Computed values

Ag1 Cd2 Ga1 S4 [No. 31] was studied in HSE06, where its calculated bandgap energy equals 2.22 eV. Experimentally, Ag1 Cd2 Ga1 S4 (Pmn21) has a band gap of 2.28 eV (single crystal, 297 K, optical absorption edge).
N8 Si5 Sr2 [No. 31] was studied in B3LYP, where its calculated bandgap energy equals 4.84 eV. Measurements on it find an optical gap of 4.4 eV (approximate, reflection spectrum).
Mn2O3 [Pbca] was studied in r2SCAN0, where its calculated bandgap energy equals 3.34 eV. In experiments on Mn2O3 (ζ, perovskite, P-1), the band gap is 0.45 eV (direct).
ordoñezite (ZnSb2O6) was studied in HSE06, corrected for spin-orbit coupling, where its calculated bandgap energy equals 2.86 eV. Experiment gives ZnSb2O6 (P42/mnm) a band gap of 3.35 eV (powder, UV-vis diffuse reflectance).
Within r2SCANh, Dy4 Ga1 S9 Sb1 [No. 41] (r2SCAN-optimized structure) (remark: 4f levels left out) is found to have a calculated bandgap energy of 3.18 eV. When it is measured, the band gap is 2.58 eV (orthorhombic).
Within r2SCANh, 1T-VCl2 is found to have a calculated bandgap energy of 3.88 eV.
Within evGW0, δ-Y2S3 (r2SCAN-optimized structure) is found to have a calculated bandgap energy of 3.08 eV. In experiments on it, the band gap is 2.58 eV (monoclinic).
Ba2 Hg1 S5 [No. 62] was studied in RPBE, where its calculated bandgap energy equals 1.71 eV.